Calculated properties

Within r2SCAN+rVV10, antifluorite K2S is found to have a volume per atom of 33 A^3/atom. Experiment gives it a volume of 33.65 Å³/atom (diffraction).